{"compound": "Mn₂Pd₆Cu", "space_group": "Fmmm", "method": "DFT (r2SCAN)", "plasma frequency [eV]": 5.64, "rms Fermi velocity [×10⁵ m/s]": 6.35, "resistivity times mean free path [×10⁻¹⁶ Ω m²]": 10.9, "lowest plasma frequency [eV]": 5.41, "highest plasma frequency [eV]": 5.95, "resistivity times mean free path along best axis [×10⁻¹⁶ Ω m²]": 9.66}
{"compound": "baryte (barium sulphate)", "method": "DFT (r2SCAN)", "electrons per atom (filled shells, Ba 5p)": 6.0, "band centre from the valence band top (filled shells, Ba 5p) [eV]": -9.97, "electrons per atom (filled shells, S 3p)": 1.2, "band centre from the valence band top (filled shells, S 3p) [eV]": -5.71, "electrons per atom (filled shells, O 2p)": 5.0, "band centre from the valence band top (filled shells, O 2p) [eV]": -2.50}
{"compound": "zinc manganese oxide (ZnMn₂O₄)", "space_group": "I4₁/a", "method": "hybrid DFT (HSE06)", "calculated least direct gap [eV]": 2.60, "lab value": "ZnMn2O4 (spinel, I41/amd): band gap = 1.7 eV (p-type)"}
{"compound": "ZrPd₂Pt₈", "space_group": "C2/m", "method": "DFT (r2SCAN)", "quadrupole coupling size (Pd) [MHz]": 22.6, "highest NQR line (Pd) [MHz]": 6.76}
{"compound": "Zr3CoNi", "space_group": "C2/m", "method": "DFT (r2SCAN)", "states at the Fermi level [per eV per atom]": 0.82}
{"compound": "CsTlUCl₆", "space_group": "P3̄1c", "method": "hybrid DFT (HSE06)", "calculated least direct gap [eV]": 3.23}
{"compound": "Zr₅Al₃P", "space_group": "P6₃/mcm", "method": "DFT (r2SCAN)", "interband ε2 (0.5 eV)": 47, "interband ε2 (0.75 eV)": 34, "interband ε2 (1 eV)": 31, "interband ε2 (1.25 eV)": 30, "interband ε2 (1.5 eV)": 26, "interband ε2 (2 eV)": 18}
{"compound": "Er₂Te₄SO₁₄", "space_group": "P1̄", "method": "DFT (r2SCAN)", "volume [Å³ per atom]": 14.2, "lab value": "volume = 14.03 Å³/atom (100 K, diffraction)"}